Computed values

formula, symmetry, system, functional, remark, highest zone-center phonon [cm⁻¹], measured
AuLaO₂, "R-3m, rhombohedral", -, GGA-PBEsol, without LO-TO splitting, 639, -
MgYScHfO₆, "R3, rhombohedral", -3.6% biaxial strain in the (0001) plane, r²SCAN, without LO-TO splitting, 714, -
CaMg₅P₄, "P-3m1, trigonal", +1.6% biaxial strain in the (0001) plane, GGA-PBEsol, without LO-TO splitting, 341, -
La₂Cr₂O₃Se₂, "I4/mmm, tetragonal", -, GGA-PBEsol, not the ground state; without LO-TO splitting, 444, -
ordered Ba₀.₂₅Sr₀.₇₅Si₀.₂₅Ge₀.₇₅, "Pmm2, orthorhombic", -, r²SCAN, without LO-TO splitting, 268, -
CrB-type NiB, -, -4.5% uniaxial strain along [010], GGA-PBEsol, without LO-TO splitting, 812, -
YCu, "P6₃/mmc, hexagonal", -, MACE-MPA-0 (machine-learned potential), without LO-TO splitting, 221, -
ordered Si₀.₁₂₅Ge₀.₈₇₅, "P-4m2, tetragonal", at 2 GPa, GFN1-xTB (tight binding), without LO-TO splitting, 330, -
MoB, "I4₁/amd, tetragonal", +1.6% biaxial strain in the (100) plane, GGA-PBEsol, without LO-TO splitting, 686, -
HfO2, P42/nmc, -1.2% biaxial strain in the (100) plane, r²SCAN, without LO-TO splitting, 683, unstrained HfO2 (P21/c): highest zone-centre phonon 773 cm⁻¹ (Raman scattering)
Zr₃Ti₃Ge₂P, "P-62m, hexagonal", -, PET-OMat-S (machine-learned potential), without LO-TO splitting, 412, -
ScCu₂In₃, "P6/mmm, hexagonal", -, PET-OMat-S (machine-learned potential), without LO-TO splitting, 235, -
ordered CaCuAs₀.₅Sb₀.₅, "P-6m2, hexagonal", +1.2% biaxial strain in the (10-10) plane, r²SCAN, without LO-TO splitting, 234, -
AlB₄N₅, "Imm2, orthorhombic", -, GGA-PBEsol, without LO-TO splitting, 1141, -
AgO, P42/mmc, -, GGA-PBEsol, without LO-TO splitting, 473, -
Hf2MnFeRu4, I4/mmm, -, r²SCAN, without LO-TO splitting, 240, -
BaZnOSe, "P3m1, trigonal", on the lattice of BaZnOTe, HISS+SOC, without LO-TO splitting, 521, -
Nb₄Mn, "I4/m, tetragonal", -, PET-OMat-S (machine-learned potential), without LO-TO splitting, 241, -
YVIr2Al, I-4m2, -, GGA-PBEsol, without LO-TO splitting, 352, -
YRhAuAg, Pmmm, -, HSE, without LO-TO splitting, 189, -
pyrite-type SnO2, Pa-3, -0.5% uniaxial strain along [111], HSE, without LO-TO splitting, 673, "unstrained SnO2 (rutile, P42/mnm): highest zone-centre phonon 782 cm⁻¹ (single crystal, B2g, Raman active)"
Mg₄RhCu, "I422, tetragonal", -, GGA-PBEsol, without LO-TO splitting, 289, -
SrBa₂PbTeSe₃, "Pm, monoclinic", -, GGA-PBEsol, without LO-TO splitting, 146, -
Ti2InC, P63/mmc, "-2.25% uniaxial strain along [0001], other dimensions held", r²SCAN, without LO-TO splitting, 640, -